{"formula": "Ti4CaSrO10", "sg": "P1, no. 1", "case": "-1% biaxial strain in the (100) plane", "xc": "rigid-ion Morse (force field)", "E_strain [meV/atom]": 1.954, "mean in-plane normal stress in the tension-positive convention [GPa]": -2.402}
{"formula": "CO2 phase III", "case": "at 4 GPa", "xc": "mBJ", "theoretical energy gap [eV]": 8.8}
{"formula": "NiBaO2", "sg": "Cmcm, no. 63", "case": "+1.6% biaxial strain in the (100) plane", "xc": "HSE", "theoretical minimum direct band gap [eV]": 2.981, "orientationally averaged effective hole mass (harmonic average) [mₑ]": 1.780, "mean in-plane normal stress in the tension-positive convention [GPa]": 2.788}
{"formula": "PtCo", "sg": "P-3m1, no. 164", "case": "-0.5% biaxial strain in the (0001) plane", "xc": "LAK", "theoretical energy gap [eV]": 0.0, "experiment": "unstrained PtCo (phase not stated): band gap 0 eV (metallic, no gap)"}
{"formula": "La2Hf2O7", "sg": "C2/m", "xc": "LAK", "theoretical minimum direct band gap [eV]": 4.574}
{"formula": "TiWCN", "sg": "R3m", "xc": "GGA-PBEsol", "cell volume per atom [Å³ per atom]": 10}
{"formula": "Rh5Hf", "sg": "Cmmm, no. 65", "xc": "PET-OMat-S (machine-learned potential)", "cell volume per atom [Å³ per atom]": 15}
{"formula": "C24H14N2O2S2", "sg": "P21/c", "xc": "LDA", "formation enthalpy [eV atom⁻¹]": -0.1}
{"formula": "PdNiSn", "sg": "P4/nmm", "xc": "MACE-MPA-0 (machine-learned potential)", "remark": "without LO-TO splitting", "highest optical phonon frequency at Γ [cm^-1]": 229}
{"formula": "Cr5Sn", "sg": "Cmmm", "xc": "r²SCAN", "formation enthalpy [eV atom⁻¹]": 0.4}
{"formula": "ZrMn6GaSi5", "sg": "P-6m2", "xc": "PBEsol+DMFT", "largest local d moment surviving at long times in the paramagnet [μB]": 1.219, "largest instantaneous d-shell magnetic moment [μB]": 2.231, "effective mass enhancement": 2.697}
{"formula": "Mg2Gd", "sg": "Fd-3m", "xc": "GGA-PBEsol", "cell volume per atom [Å³ per atom]": 26, "experiment": "volume 26.04 Å³/atom (diffraction)"}
{"formula": "ReWMoNbSe8", "sg": "Pmm2, no. 25", "case": "+0.75% biaxial strain in the (010) plane", "xc": "HSE12", "theoretical energy gap [eV]": 0.0}
{"formula": "Fe3Mo", "sg": "Cmcm, no. 63", "xc": "r²SCAN", "remark": "doubtful", "magnetic moment [μB per atom]": 1.5}
{"formula": "AlSe2", "sg": "Pa-3, no. 205", "xc": "SevenNet-0 (machine-learned potential)", "remark": "doubtful: it includes the strain energy of another functional's geometry", "formation enthalpy [eV atom⁻¹]": -0.4}
{"formula": "RhRuZr6", "sg": "I4/mmm, no. 139", "xc": "PET-OMat-S (machine-learned potential)", "formation enthalpy [eV atom⁻¹]": -0.4}